DFT results

DFT-r2SCAN run on theta-Al2O3 finished: V/N = 9.4 A^3/atom [experiment: volume = 9.37 Å³/atom (diffraction)]
DFT-PBEsol run on Ge6Ti2V in C222 finished: V/N = 15.0 A^3/atom
DFT-r2SCAN run on CoFe6Ni5Pt2 in Amm2 finished: V/N = 12.0 A^3/atom
DFT-PBEsol run on Y2PtSi in P21/m finished: V/N = 21.8 A^3/atom
r2SCAN+D3(BJ) run on B2O9S2 in C2 finished: V/N = 10.6 A^3/atom
DFT-HSE06 run on Au4In2SnSb in Pmm2 finished: V/N = 21.8 A^3/atom
DFT-PBEsol run on Cd5S2SeTe3Zn in Cm finished: V/N = 28.8 A^3/atom
DFT-PBEsol run on BiIn in P42/mnm finished: V/N = 40.2 A^3/atom [experiment: BiIn (P4/nmm): volume = 29.88 Å³/atom (diffraction)]
HSE06+D3 run on ClHgTe in P-1 finished: V/N = 32.1 A^3/atom
r2SCAN+D3(BJ) run on MoSTe3W in Pm finished: V/N = 23.9 A^3/atom
SevenNet-0 (machine-learned potential) run on Co3Ge4NiZr4 in I-42m finished: V/N = 15.9 A^3/atom
DFT-HSE06 run on Al2CoHfIr2Ti2 in P-4m2 finished: V/N = 14.7 A^3/atom